Calculated properties

Within SG4, Au₂Pd₂SnSb in #160 is found to have a N(E) within ~0.2 eV of E_F of 0.396 states/eV per atom.
Within r2SCAN meta-GGA, L10 CoPt in P4/mmm (-2% uniaxial strain along [001]) is found to have a N(E) within ~0.2 eV of E_F of 0.785 states/eV per atom, an average band velocity magnitude at E_F of 4.417 10⁵ m/s, a DOS spin polarization near E_F of -63.82 %, a highest spin moment of any atom of 2.153 Bohr magnetons, a strain-induced change in total energy of 3.598 meV atom⁻¹ and an axial stress under uniaxial loading (tensile positive) of -4.275 GPa. Measurements on CoPt (P4/mmm) find an ordered moment of 1.7 μB (for Co, on a powder).